| crystal | space group | case | experiment | method | remark | result |
|---|---|---|---|---|---|---|
| MgZnHg2Te4 | I-42m | - | - | HSE | - | calculated lowest direct bandgap 1.142 eV |
| LuTeF | P-1 | on the lattice of InTeF | - | r2SCAN+D3(BJ) | - | calculated lowest direct bandgap 2.582 eV |
| alpha-tin monosulfide | Pnma | -0.8% biaxial strain in the (001) plane | unstrained SnS (orthorhombic, Pnma): smallest direct gap = 1.3 eV (approximate) | HSE | - | calculated lowest direct bandgap 1.747 eV |
| CSe2 | R-3c | at 1 GPa | - | DD-r2SCANH | - | calculated lowest direct bandgap 3.848 eV; median of the optical transition energies 5.395 eV |
| Pb2CdBr6 | P-31m | - | - | HSE | - | calculated lowest direct bandgap 3.617 eV |
| C7H5NO5 | P-1 | - | - | HSE06+D3 | - | calculated lowest direct bandgap 3.653 eV |
| InGa7Se5S3 | P3m1 | - | - | HSE06+D3 | - | calculated lowest direct bandgap 1.946 eV |
| moissanite-6H (silicon carbide) | - | started as P63mc | SiC (cubic, F-43m): smallest direct gap = 6.0 eV (300 K) | QSGW | - | calculated lowest direct bandgap 4.510 eV |
| B4BiAsSb2 | Amm2 | -1.6% biaxial strain in the (001) plane | - | evGW0@r2SCAN | - | calculated lowest direct bandgap 1.126 eV; median of the optical transition energies 5.451 eV |
| Cd2Hg2Te3S | P1 | - | - | HSE03 | - | calculated lowest direct bandgap 0.560 eV |
| Ga5NPAs3 | Cm | at 8 GPa | - | HSE | - | calculated lowest direct bandgap 0.978 eV |
| SNF3 | Pnma | - | - | HSE06+D3 | - | calculated lowest direct bandgap 6.394 eV |
| SiO2 | I41/amd | +1% uniaxial strain along [100] | unstrained SiO2 (P42/mnm): optical gap = 8.75 eV (single crystal, 290 K, optical absorption threshold) | GGA-PBEsol | - | calculated lowest direct bandgap 5.733 eV |
| carbon ditelluride | Pbcn | - | - | PBEsol+D3 | - | calculated lowest direct bandgap 0.433 eV |
| CdHg3Zn4Te8 | P3m1 | - | - | r2SCANh | - | calculated lowest direct bandgap 0.873 eV |
| C14H14N4O6 | P-1 | -1.5% uniaxial strain along [100] | - | HISS | - | calculated lowest direct bandgap 4.221 eV |
| Hg2Cd3Se4Te | Imm2 | -2% biaxial strain in the (100) plane | - | HSE | - | calculated lowest direct bandgap 0.534 eV |
| Zn2HgSe2Te | Cm | - | - | GW (G0W0@r2SCAN) | - | calculated lowest direct bandgap 1.326 eV |
| 2H-YCuO2 | P63/mmc | +2.4% biaxial strain in the (10-10) plane, other dimensions held | - | DD-RSH-CAM | - | calculated lowest direct bandgap 5.111 eV |
| Mg2Cd5Te7 | R3m | - | - | mBEEF | - | calculated lowest direct bandgap 1.497 eV |
| C5H3BrOS | P21/c | - | - | mTASK | - | calculated lowest direct bandgap 3.688 eV |
| BaSr2Ti3O9 | P4/mmm | +2% biaxial strain in the (100) plane | - | HSE | - | calculated lowest direct bandgap 3.466 eV |
| Cs3RhF6 | R-3 | - | - | HSE | - | calculated lowest direct bandgap 4.738 eV; total-energy difference E − E_C2/m 0.01 meV per atom |
| Mg4Mo3WN8 | Imm2 | - | - | HSE | - | calculated lowest direct bandgap 2.349 eV |
| WTeO6 | P6/mmm | - | - | PBE0@PBE | - | calculated lowest direct bandgap 2.573 eV |
| InGa4AsPSb3 | P1 | - | - | SOGGA11-X | - | calculated lowest direct bandgap 2.219 eV |
| AuS2Cl | C2221 | +0.5% uniaxial strain along [100] | - | DD-r2SCANH | - | calculated lowest direct bandgap 2.049 eV; median of the optical transition energies 3.561 eV |
| Sr2HfSnO6 | Fm-3m | at 10 GPa | - | HSE | - | calculated lowest direct bandgap 6.351 eV |
| Sr2ZnPBi | Cmc21 | at 2 GPa | - | r²SCAN | doubtful: the gap is so narrow that the bands may be crossed or inverted | calculated lowest direct bandgap 0.083 eV |
| cubic perovskite strontium hafnate | - | started as Pmmm | SrHfO3 (Pnma): band gap = 6.1 eV (film, spectroscopic ellipsometry) | GGA-PBEsol | - | calculated lowest direct bandgap 3.970 eV |
| Cu2ZnSiS4 | Ama2 | - | Cu2ZnSiS4 (wurtz-stannite, Pmn21): smallest direct gap = 3.32 eV (300 K) | HSE | - | calculated lowest direct bandgap 2.437 eV |
| GaAlSTeSe | P1 | - | - | PBEsol+SOC | - | calculated lowest direct bandgap 1.707 eV |